DFT results

In experiments on SrIn2O4 (Pnma), the band gap is 3.67 eV (orthorhombic, powder, diffuse reflectance).
Q: What does DD-RSH-CAM with spin-orbit coupling give for SrIn2O4 (Pnma) (on the r2SCAN structure)?
A: The theoretical E_gap is 4.56 eV.

Task: estimate the rVV10 result for pyrochlore Ti₂Yb₂O₇.
Answer: E_form -3.30 eV atom⁻¹

In experiments on Tl4CdI6 (P4/mnc), the band gap is 2.8 eV (direct).
Task: estimate the HISS result for Tl4CdI6 (P4/mnc) (on the r2SCAN+rVV10 structure).
Answer: theoretical E_gap 2.77 eV

Task: estimate the HSE06+D3 result for danburite (CaSi₂B₂O₈).
Answer: E_form -2.94 eV atom⁻¹

In experiments on Pd (Fm-3m), the bulk modulus is 189 GPa (fcc, 293 K, adiabatic).
Task: estimate the DFT-r2SCAN result for face-centered cubic Pd.
Answer: K0 184 GPa

Measurements on Sc2ZnS4 (Fd-3m) find an optical gap of 2.1 eV (spinel, optical absorption).
Q: What does RPBE give for spinel Sc₂ZnS₄?
A: The theoretical direct band gap is 0.72 eV.

In the lab, AlI3 (P21/c) shows a volume of 41.17 Å³/atom (diffraction).
Q: What does r2SCAN-L give for AlI3 (P21/c)?
A: The volume per atom is 44.3 Å³/atom.

When NiSc (Pm-3m) is measured, the formation enthalpy is -89.4 kJ/mol (powder, direct synthesis calorimetry).
Q: What does vdW-DF-cx give for NiSc (Pm-3m)?
A: The E_form is -0.53 eV atom⁻¹.

As measured, AlOCl (Pmmn) has a formation enthalpy of -794.8 kJ/mol (powder, 298 K, solution calorimetry).
Q: What does vdW-DF2 give for AlOCl (Pmmn)?
A: The E_form is -2.66 eV atom⁻¹.

Q: What does DFT (LDA) give for wittichenite (Cu₃BiS₃) (remark: it relaxed far from the starting structure)?
A: The maximum phonon frequency at Γ with the non-analytical term correction is 372 cm^-1.

When CdS (P63mc) is measured, the volume is 25.12 Å³/atom (diffraction).
Task: estimate the vdW-DF3-opt2 result for hexagonal CdS.
Answer: volume per atom 25.3 Å³/atom

When In2MgS4 (Fd-3m) is measured, the volume is 21.80 Å³/atom (diffraction).
Task: estimate the PBEsol, at 300 K with vibrations, on the crystal relaxed again in that result for inverse spinel In₂MgS₄ (Imma).
Answer: volume per atom 22.2 Å³/atom

In experiments on ZrO2 (P21/c), the formation enthalpy is -258.2 kcal/mol (baddeleyite).
Q: What does optB88-vdW give for monoclinic ZrO2 (P21/c)?
A: The E_form is -3.74 eV atom⁻¹.

Task: estimate the SCAN result for alpha-PtTi (remark: in its own antiferromagnetic order).
Answer: net magnetization 0.00 μB per atom

Experimentally, Ba6Al4B14O33 (P-1) has a volume of 12.44 Å³/atom (290 K, diffraction).
Task: estimate the r2SCAN+D4 result for Ba₆Al₄B₁₄O₃₃ (P-1).
Answer: volume per atom 12.4 Å³/atom

Experimentally, TmTe (Fm-3m) has a C11 of 102 GPa and a C12 of 6 GPa.
Task: estimate the DFT (LDA) result for NaCl-type TmTe (explicit 4f valence electrons).
Answer: modulus of elasticity in shear (isotropic) 35.2 GPa, polycrystalline Young's modulus E 85.9 GPa, ν (polycrystalline) 0.220, c11 143 GPa, c12 5.0 GPa and c13 5.0 GPa

Q: What does revTPSS give for La3Si2 (P4/mbm)?
A: The net magnetization is 0.00 μB per atom.

Experiment gives PbCsCl3 (Pm-3m) a volume of 35.22 Å³/atom (diffraction).
Task: estimate the DFT-HSE06 result for cubic PbCsCl₃ (Pm-3m).
Answer: volume per atom 37.1 Å³/atom

Measurements on Co (P63/mmc) find a = 2.51, c = 4.09 Å.
Task: estimate the DFT-HSE06 result for hcp Co (P63/mmc).
Answer: length of lattice vector a 2.499 Å and lattice parameter c 4.468 Å

In the lab, NbBiO4 (Pnna) shows a band gap of 3.08 eV (powder, diffuse reflectance).
Task: estimate the DFT-HSE06 result for α-NbBiO₄.
Answer: theoretical E_gap 4.43 eV

Task: estimate the DFT (LDA) result for Fe7C3 (Pnma).
Answer: net magnetization 0.77 μB per atom

When LiTaO3 (R3c) is measured, the volume is 10.57 Å³/atom (293 K, diffraction).
Task: estimate the BEEF-vdW result for ferroelectric LiTaO3 (R3c).
Answer: volume per atom 10.8 Å³/atom

Q: What does r2SCAN0 give for Fe₂BP₃O₁₂ (P6₃/m)?
A: The theoretical E_gap is 5.65 eV.

As measured, LuLa3Se6 (Pnnm) has a band gap of 1.26 eV (powder, diffuse reflectance).
Q: What does HISS give for LuLa₃Se₆ (Pnnm) (geometry: r2SCAN-rVV10)?
A: The theoretical direct band gap is 1.28 eV.